Compound & Symmetry & System & Functional & Remark & Result & lab value \\
\hline
PbSn$_{2}$Te$_{3}$ & Immm & (100) surface plane, 4.5 Å slab & DFT-HSE06 & doubtful: it includes the strain energy of another functional's geometry & surface energy 0.15 J/m2 & - \\
Ag2Au3Sn & C2 & - & DFT-r2SCAN & - & density 13.94 g/cm³; mean distance to the nearest neighbour 2.922 Å; lattice constant a 5.157 Å; lattice constant b 8.818 Å; lattice constant c 5.200 Å; β of the conventional cell 111.2 ° & - \\
ordered Sn$_{0.5}$Ge$_{0.5}$S$_{0.5}$Se$_{1.5}$ & Cm & - & r2SCAN+rVV10 & - & calculated smallest direct gap 0.536 eV & - \\
Sb$_{2}$S$_{2}$Se & C2/m & - & HSE06+D3(BJ) & - & calculated widest gap near the Fermi level 1.208 eV; calculated gap between filled and empty levels 1.208 eV & Sb2S2Se (alloy, Pnma): band gap = 1.42 eV (film, optical transmission) \\
Zn3V2O8 & Cmce & Ag substituting for Zn (site 2 of 2), 1 in 6 & DFT-PBEsol & - & net spin moment of the cell 1 μB; largest spin moment on one atom 0.426 μB & - \\
HgMnF$_{6}$ & C2/m & - & rev-vdW-DF2 & - & net magnetic moment 0.38 μB/atom & - \\
Ti2Ru3IrAl2 & P4/mmm & neutral Ru-on-Ti antisite, 32-atom cell & MS1 & - & density of states within about 0.4 eV of the Fermi level 0.353 states/eV per atom & - \\
Co$_{2}$Sb$_{3}$ & R-3c & (11-20) surface plane, 9.6 Å slab & HISS & - & density of states within about 0.2 eV of the Fermi level 0.364 states/eV per atom & - \\
MnV$_{2}$S$_{6}$ & C2/m & - & rVV10 & - & net magnetic moment 0.09 μB/atom & - \\
Cu2ZnSiTe4 & P1 & - & DFT-HSE06 & - & formation energy -0.31 eV/atom & - \\
SrCa6Mg2 & P4/mmm & Y substituting for Ca (site 2 of 3), 1 in 24 & DFT-r2SCAN & - & substitution energy 0.39 eV & - \\
ErTiSi & P4/nmm & - & HSEsol & - & net magnetic moment 1.40 μB/atom & - \\
Ge$_{6}$SiC & R3m & (11-20) surface plane, 7.6 Å slab & DFT-r2SCAN & - & ionization energy 4.87 eV & - \\
Ca$_{3}$Sn & P6$_{3}$/m & Ca$_{\mathrm{i}}^{0}$, simulation box of 24 atoms & DFT-r2SCAN & doubtful: the result may have an error that comes from the set-up or the analysis & largest shift of a host atom 2.573 Å & - \\
ScMoO$_{4}$F & C2/m & - & PET-OMAD-S (machine-learned potential) & without LO-TO splitting & highest zone-center phonon frequency 970 cm-1 & - \\
SrGe$_{3}$ & I4/mmm & - & DFT-r2SCAN & - & lattice constant a 7.714 Å; lattice constant c 12.18 Å & a = 7.787, c = 12.062 Å (293 K, synchrotron powder XRD) \\